Computed values

At the GFN1-xTB (tight binding) level, ordered Si0.5Ge0.5 in Pmna (under biaxial strain of -3% in the (001) plane, other dimensions fixed) shows an E(ε) − E(0) of 25.46 meV per atom and a mean biaxial stress (tension positive) of -6.349 GPa.
According to PBEsol, BaSrTi2O6 (BST50) in P4/mmm has a calculated Eg of 1.85 eV. When Ba0.5Sr0.5TiO3 (alloy, Pm-3m) is measured, the optical gap is 3.05 eV (film, spin-coated at 5500 rpm on Si, annealed at 850 C, Tauc plot from reflectance).
According to HSE06@PBE, ordered WSe0.75Te1.25 in P3m1 has a calculated Eg of 0.69 eV.
At the WC level, IrCo3 in P-6m2 (+2% biaxial strain in the (0001) plane, other dimensions held) shows a calculated Eg of 0.00 eV.
At the PBE level, ScGaAs2 in R-3m shows a near-Fermi-level density of states (DOS, window half-width ≈ 0.2 eV) of 0.415 states/eV per atom and an average vF of 5.064 10⁵ m/s.
According to PET-OMat-S (machine-learned potential), InN3Sc2 in P-3m1 has a C44 of 89.76 GPa, a Voigt-Reuss-Hill Poisson ratio ν_VRH of 0.246, an isotropic aggregate VP of 7.574 km/s, a polycrystalline transverse sound velocity of 4.395 km/s and a Debye temperature from elastic wave velocities of 633.8 K.
At the PBEsol level, rhombohedral LaAlO3 in R-3c (+1.5% uniaxial strain along [11-20]) (remark: doubtful) shows a hole effective mass (harmonic mean over directions) of 1.570 m0.
According to PBEsol, AlGaPSb in R3m has an atomic volume of 24.3 Å³/atom.
According to PBEsol, As2Ga4NP in P-42m (external pressure of 2 GPa) has a lattice parameter a of 5.268 Å, a c of 5.293 Å, a theoretical density of 5.355 g cm⁻³, a mean nearest-neighbour (NN) spacing of 2.168 Å and a Ga-site bond distance averaged over the first neighbor shell of 2.043 Å.
According to PBEsol, ordered Na0.5Li0.5S in P63/mmc has a bulk modulus K of 32 GPa.
According to PBEsol, TiSi2O6 in C222 (-0.75% biaxial strain in the (100) plane) has an atomic volume of 15.8 Å³/atom.
According to PBE+D3(BJ), ordered InSe0.5S0.5 in P-3m1 (biaxial ε∥ = -0.5%, (0001) plane) has a hole effective mass (harmonic mean over directions) of 0.210 m0, an E(ε) − E(0) of 0.531 meV per atom and a mean biaxial stress (tension positive) of -0.422 GPa.
According to MACE-MPA-0 (machine-learned potential), MgNbSc2 in Pmm2 (external pressure of 8 GPa) has an atomic volume of 19.6 Å³/atom.
According to PBEsol, BaCaTi2O6 in P4/mmm (+0.75% uniaxial strain along [100]) has a calculated Eg of 1.76 eV.
According to PBE, BRe3 in Cmcm (external pressure of 12 GPa) has a lattice parameter a of 2.874 Å, a lattice constant b of 9.298 Å, a c of 7.256 Å, a theoretical density of 19.51 g cm⁻³, a mean nearest-neighbour (NN) spacing of 2.214 Å and a shortest Re nearest-neighbour distance of 2.200 Å. Measurements on BRe3 (Cmcm) find a = 2.89, b = 9.313, c = 7.258 Å (diffraction, on the paper's own axes). Measurements on BRe3 (Cmcm) at ambient pressure find a density of 19.66 g/cm³ (X-ray density).
At the PBEsol+D3(BJ) level, 2H-lead(II) iodide in P-3m1 (biaxial ε∥ = -2.4%, (0001) plane) shows an effective mass of electrons of 0.26 m0.
At the PBE level, AsCa2RbSe in I-4m2 shows an effective mass of electrons of 0.26 m0.
At the r2SCAN level, Ga2N3Sc in P63mc shows an effective mass of electrons of 0.22 m0.
At the MACE-MPA-0 (machine-learned potential) level, ZnCdGa4O8 in F-43m shows an atomic volume of 11.4 Å³/atom.
At the PBE level, Ge2WZr in Immm shows an atomic volume of 17.6 Å³/atom.
At the PBE level, a two-dimensional crystal of NbS3SeW (-1.5% in-plane uniaxial strain perpendicular to the shortest lattice vector) shows an in-plane lateral strain of 0.398 %.
According to PBE0@PBE, a two-dimensional crystal of MoTe2 (molybdenum ditelluride) has a calculated lowest direct band-gap energy E_dir of 2.442 eV.
At the PBE level, rock-salt silver(I) chloride in Fm-3m shows a lattice parameter a of 5.617 Å, a theoretical density of 5.372 g cm⁻³, a mean nearest-neighbour (NN) spacing of 2.808 Å, a shortest Cl nearest-neighbour distance of 2.808 Å and a distance from chlorine to the furthest atom in its first coordination sphere of 2.808 Å. As measured, it has a = 5.556 Å (rock salt) and a density of 5.56 g/cm³ (cerargyrite, given as specific gravity).
According to PBEsol, GaAs in R-3m has a wavenumber of the lowest-lying optical phonon at the Brillouin zone centre (negative if imaginary) of 50.38 1/cm.
According to PBE, Si6GeSn5 in P3m1 (-1% biaxial strain in the (0001) plane) has an E(ε) − E(0) of 2.510 meV per atom and a mean biaxial stress (tension positive) of -1.465 GPa.
According to LDA, FeNiPt2 in P4/mmm (remark: doubtful) has an average vF of 3.030 10⁵ m/s.
At the HSE06 level, a two-dimensional crystal of WS2 (tungsten disulphide) shows a calculated Eg of 2.30 eV.
At the r2SCAN level, MgSnGe2Sb4 in Cm (+1.5% uniaxial strain along [010]) shows a distance from magnesium to the furthest atom in its first coordination sphere of 3.477 Å and an average Poisson strain of -0.307 %.
According to r2SCAN, tetragonal tungsten monoboride (-4.5% axial strain along [001] at fixed cross-section) has a calculated Eg of 0.00 eV. Measurements on unstrained WB (I41/amd) find a band gap of 0 eV (a metal, no gap).
At the PBE level, Cs2NbO6Ta in P4/mmm (remark: doubtful: it includes the strain energy of another functional's geometry) shows an E_form of -2.27 eV per atom.
At the PW91 level, L21 InMnNi2 (biaxial ε∥ = -2.4%, (001) plane) shows a calculated Eg of 0.00 eV.
At the r2SCAN level, S4Se4Sn2WZr in C2/m (biaxial ε∥ = +0.75%, (100) plane) shows a distance from zirconium to the furthest atom in its first coordination sphere of 2.700 Å and a relative change in the (100) interplanar spacing of -0.604 %.